Calculated properties

DFT-r2SCAN run on Y2ScAlO6 in R-3, (11-20) surface, 8.2 Å film finished: electron affinity = 2.11 eV
DFT-PBEsol run on rhombohedral SrS2O6 in No. 146, two-dimensional (2D) nanosheet, thickness of 4 layers (remark: doubtful) finished: electron affinity = 2.44 eV
DFT-PBEsol run on (001) wolframite-type MoNiO4 surface, slab thickness = 4.9 Å (remark: not the ground state) finished: electron affinity = 6.17 eV
HISS run on (100) Rh2O3(II)-type Ga2O3 surface, slab thickness = 7.4 Å finished: electron affinity = 2.93 eV [expt.: Ga2O3 (C2/m): electron affinity 4 eV (single crystal, (100) face, photoemission spectroscopy)]
r2SCAN+D3(BJ) run on (11-20) rhombohedral InZnPS surface in No. 160, slab thickness = 4.0 Å finished: electron affinity = 3.32 eV
HSE12 run on (100) tetragonal Al3PAs2 surface in No. 119, slab thickness = 6.0 Å finished: electron affinity = 4.94 eV
HISS+SOC run on (11-20) rhombohedral InScSe2 surface in No. 160, slab thickness = 9.6 Å finished: electron affinity = 3.64 eV
PBEsol+SOC run on Pt3Se4Te2, two-dimensional (2D) nanosheet (remark: doubtful) finished: electron affinity = 4.03 eV
DFT-r2SCAN run on (11-20) hexagonal PbHgSr surface in No. 186, slab thickness = 10.0 Å finished: electron affinity = 3.26 eV
r2SCAN+D4 run on (11-20) rhombohedral Zn3Cd2S2Se3 surface in No. 160, slab thickness = 8.0 Å finished: electron affinity = 3.85 eV
OFR2 run on (010) orthorhombic CdMgO2 surface in No. 59, slab thickness = 9.0 Å finished: electron affinity = 3.49 eV
PBEsol+D3(BJ) run on (010) monoclinic Bi5Sb7 surface in No. 8, slab thickness = 13.2 Å (remark: doubtful: the cells may differ in a second way, such as a distortion that only some of them made, so their differences needn't come from the stated change) finished: electron affinity = 4.29 eV
rVV10 run on monoclinic ZrSSe in No. 10, two-dimensional (2D) nanosheet, number of layers: 1 finished: electron affinity = 5.40 eV
AM05 run on ZnSrAsF, slab model of the (100) surface, roughly 8 Å in thickness, outermost As sites occupied by Sb finished: electron affinity = 2.26 eV
DFT-PBEsol run on CdGeN2, (010) film, about 14 Å thick (on the ordered crystal's own axes) finished: electron affinity = 4.85 eV
r2SCAN+D4 run on (11-20) rhombohedral AlGaAsSb surface in No. 160, slab thickness = 6.3 Å finished: electron affinity = 4.78 eV
DFT-HSE06 run on Tl2MnSnCl6 in R-3, (11-20) surface, 11.1 Å film (remark: not the ground state) finished: electron affinity = 2.86 eV
HSE06+D3 run on InGa3Se4 in Cm, sheet, 2 layers (remark: doubtful) finished: electron affinity = 3.91 eV
DFT-r2SCAN run on In2PAs in Pca21, (100) surface, 10.9 Å film finished: electron affinity = 4.35 eV
DFT-PBEsol run on Al2InNAs2, slab model of the (11-20) surface, roughly 8 angstroms thick, using the ordered phase's crystallographic axes finished: electron affinity = 4.44 eV
DFT-HSE06 run on (110) tetragonal Mg2SeTe surface in No. 123, slab thickness = 17.1 Å finished: electron affinity = 3.87 eV
DFT-HSE06 run on (100) tetragonal Al2GaBN4 surface in No. 82, slab thickness = 10.6 Å (remark: doubtful: a missing or small moment may come from starting with too little spin, or none) finished: electron affinity = 5.73 eV
SOGGA run on (110) tetragonal PbZrO4 surface in No. 88, slab thickness = 5.5 Å finished: electron affinity = 5.11 eV
HISS run on (100) tetragonal SnFr2I4 surface in No. 139, slab thickness = 12.3 Å finished: electron affinity = 3.12 eV
r2SCAN+rVV10 run on CuCo2As2O8 in P-1, (001) surface, 6.2 Å film finished: electron affinity = 6.19 eV
DFT-HSE06 run on (010) monoclinic Zn2MgSe2Te surface in No. 8, slab thickness = 4.2 Å finished: electron affinity = 2.87 eV
DFT-HSE06 run on Ga3NAsSb in Cm, (010) surface, 7.6 Å film finished: electron affinity = 3.62 eV
HSE06+D3 run on ReSTe in P-1, sheet, 3 layers finished: electron affinity = 3.88 eV
DFT-r2SCAN run on (010) δ-Mn2GeO4 surface, slab thickness = 4.6 Å (remark: not the ground state) finished: electron affinity = 3.52 eV
DFT-r2SCAN run on (11-20) rhombohedral AlGa2InO6 surface in No. 148, slab thickness = 7.8 Å finished: electron affinity = 4.84 eV
MS1 run on (0001) rhombohedral BiYO3 surface in No. 148, slab thickness = 4.9 Å finished: electron affinity = 0.94 eV
DFT-HSE06 run on (010) orthorhombic MnSbSe2Br surface in No. 62, slab thickness = 7.9 Å (remark: not the ground state) finished: electron affinity = 3.84 eV